First-principles data

| Crystal | Space group | System | Functional | Result | experiment |
|---|---|---|---|---|---|
| IGZO (InGaZnO$_4$) | R3m | under biaxial strain of -3% in the (11$\bar{2}$0) plane | r2SCAN+D4 | conduction-band effective mass 0.23 m₀ | unstrained InGaZnO4 (R-3m): electron mass 0.2 m_e (Seebeck coefficient against carrier density) |
| NiCu | Pm$\bar{3}$m | - | r²SCAN | D$_{calc}$ 9.274 g/cm3; nearest-neighbor distance averaged over all atoms 2.422 Å; lattice parameter along the a axis 2.797 Å; mean bond length between the Ni site and its 8 nearest neighbours 2.422 Å | - |
| BaRuN$_3$ | Cmcm | - | HSE | computed band gap 0.00 eV | - |
| RhCo3Ag3Cu | P-4m2 | -0.75% biaxial strain in the (110) plane | SevenNet-l3i5 (machine-learned potential) | strain energy per atom 1.058 meV per atom; average of the two in-plane principal stresses (tension taken as positive) -1.573 GPa | - |
| arsenic(III) sulfide (As$_2$S$_3$) | P2$_1$/m | - | GGA-PBEsol | bulk modulus 25 GPa | As2S3 (monoclinic alpha (orpiment), P21/c): bulk modulus 13.3 GPa (300 K, high-pressure powder XRD) |
| LiCa2AgCl6 | R3 | at 1 GPa | GGA-PBEsol | median photon energy hν for optical transitions 8.777 eV | - |
| PdAgZnTl | F$\bar{4}$3m | - | PET-OMat-S (machine-learned potential) | bulk modulus 83 GPa | - |
| VNb$_3$C$_2$N$_2$ | P3m1 | - | DFT-LDA | N(E) within ~0.2 eV of E$_F$ 0.604 states/eV per atom | - |